We ran HSE12 on CsAg2ScP2O8 (P-3m1) and found that its theoretical band gap E_g is 4.67 eV.

When WTa2V3C3 (P3m1) is calculated with r2SCAN+SOC, the mean density of states in a window of roughly ±0.2 eV centred on E_F is 0.415 states/eV per atom.

We ran PBEsol on AgMnInS3 (P1) (remark: doubtful) and found that its hole eff. mass (directional harmonic avg.) is 0.571 mₑ.

When Ti2GaN (R-3m) (at 10 GPa) is calculated with HSE06, the lowest Γ-point phonon frequency excluding acoustic modes (imaginary reported as negative) is 148.0 cm-1.

We ran SCAN on HfVSi (P4/nmm) and found that its average volume per atom is 15.7 Å³ per atom.

We ran DD-r2SCANH on C3IN (P21/m) (on the lattice of C3BrN) and found that its theoretical lowest direct bandgap is 5.036 eV.

We ran r2SCAN-L on AlB2 (P6/mmm) and found that its mean density of states in a window of roughly ±0.4 eV centred on E_F is 0.123 states/eV per atom.

We ran PBEsol on LaPt4Pd (P-6m2) (remark: without LO-TO splitting) and found that its highest Γ-point phonon frequency is 233 cm-1.

We ran HSE06 on Ba4PBiO (I4mm) and found that its lowest Γ-point phonon frequency excluding acoustic modes (imaginary reported as negative) is 32.47 cm-1.

When Zr2ReRh (P4/mmm) is calculated with r2SCAN (remark: without LO-TO splitting), the highest Γ-point phonon frequency is 276 cm-1.

We ran HSE06 on CoNi3 (C2/m) (remark: doubtful: the cell isn't fully relaxed) and found that its total magnetic moment per atom is 1.18 μ_B/atom. In the lab, CoNi3 (alloy, Fm-3m) shows a saturation moment per atom of 0.9625 μB (magnetic induction).

When Ba3In3Ge2SbO14 (P321) is calculated with r2SCAN, the average volume per atom is 16.0 Å³ per atom.

We ran r2SCAN on Ba2Cu3AgO4 (C2/m) (+2% uniaxial strain along [010]) and found that its maximum distance from Ag to its first-shell neighbors is 2.087 Å and its average transverse strain is -0.498 %.

When ZnHfO3 (R3c) is calculated with HSE06, the electron band mass is 0.40 mₑ.

When NaMgRhH6 (F-43m) is calculated with MACE-MPA-0 (machine-learned potential), the isotropic aggregate V_P is 5.383 km s⁻¹, the aggregate shear-wave velocity V_S is 3.106 km s⁻¹ and the elastic-constant Debye temperature T_D is 495.1 K.

We ran PET-MAD-S 1.6 (machine-learned potential) on Rb2SeF6 (Fm-3m) and found that its ΔE_f is -2.41 eV atom⁻¹.

When ScGaN2 (R-3m) is calculated with PET-OMat-S+D3(BJ) (machine-learned potential), the average volume per atom is 10.4 Å³ per atom.

We ran r2SCAN on KHS (P2_1/m) (+1.2% biaxial strain in the (001) plane) and found that its energy relative to the unstrained structure is 0.812 meV/atom and its average in-plane stress (tensile positive) is 0.454 GPa.

We ran r2SCAN on ZrRhBi (F-43m) and found that its a is 6.406 Å, its ρ_calc is 10.18 g/cm3, its average distance from each atom to its closest neighbor is 2.774 Å, its shortest Rh–neighbor distance in the first coordination shell is 2.774 Å and its maximum distance from Rh to its first-shell neighbors is 2.774 Å.

We ran OFR2 on La4O (Pm-3m) and found that its ΔE_f is -1.18 eV atom⁻¹.

When Ga4B3As7 (R3m) is calculated with r2SCAN, the ΔE_f is -0.09 eV atom⁻¹.

When Pd2In3 (P-3m1) (+2.4% uniaxial strain along [0001]) is calculated with optB88-vdW (remark: doubtful), the energy relative to the unstrained structure is 3.633 meV/atom.

We ran evGW0@r2SCAN on CsRbSnBrCl3I2 (C2) and found that its theoretical band gap E_g is 4.13 eV.

When NiPd3In8 (Pm-3m) is calculated with LDA, the ΔE_f is -0.38 eV atom⁻¹.